Computed values

Within PET-MAD-S 1.6 (machine-learned potential), zinc-blende LaN is found to have a mean atomic volume of 22 Å3/atom. Experimentally, LaN (Fm-3m) has a volume of 18.50 Å³/atom (diffraction). Pb4Zn2SnTe7 (R3m) was studied in MACE-MPA-0 (machine-learned potential), where its mean atomic volume equals 33 Å3/atom. LiAg2Si (Fm-3m) was studied in SCAN, where its mean atomic volume equals 15 Å3/atom. Within GGA-PBEsol, Ag4CuAu3Sb4 (I-42m) is found to have a mean atomic volume of 20 Å3/atom. Sn2SSe (C2/m) was studied in r²SCAN+rVV10+SOC, where its mean atomic volume equals 25 Å3/atom. NaICl2 (P63/mmc) was studied in r²SCAN, where its mean atomic volume equals 32 Å3/atom. Ga2Al2BAs5 (R3m) (+1.5% biaxial strain in the (10-10) plane) was studied in GGA-PBEsol, where its mean atomic volume equals 21 Å3/atom. Within DFT-LDA, Zn2GeSiSb3As (P1) is found to have a mean atomic volume of 26 Å3/atom. Zn2Cd2SeS2Te (Cm) was studied in r²SCAN, where its mean atomic volume equals 25 Å3/atom. Within optPBE-vdW, α-B6O (pressure: 2 GPa) is found to have a mean atomic volume of 7 Å3/atom. Measurements on B6O (R-3m) at ambient pressure find a volume of 7.37 Å³/atom (diffraction). Hf2VIrO8 (Cmm2) was studied in PET-OMAD-S (machine-learned potential), where its mean atomic volume equals 11 Å3/atom. Within r²SCAN, AgNiAu3Sn (R3m) is found to have a mean atomic volume of 18 Å3/atom. Y2S2Te (Immm) was studied in r²SCANh+SOC, where its mean atomic volume equals 30 Å3/atom. Li6YLuSb4 (C2/m) was studied in HSE, where its mean atomic volume equals 21 Å3/atom. Within r²SCAN, TiWCoPt (Pmmm) is found to have a mean atomic volume of 14 Å3/atom. Within GGA-PBEsol, sinoite (Si2N2O) (uniaxial strain ε = -1.5% along [001]) is found to have a mean atomic volume of 12 Å3/atom. In experiments on unstrained Si2N2O (Cmc21), the volume is 11.70 Å³/atom (diffraction).